| compound | space group | functional | cell volume per atom [Å³/atom] | expt. |
|---|---|---|---|---|
| LuTaO4 (lutetium tantalate) | C2/m | DFT-PBE | 15.2 | LuTaO4 (P2/c): volume 11.92 Å³/atom (diffraction) |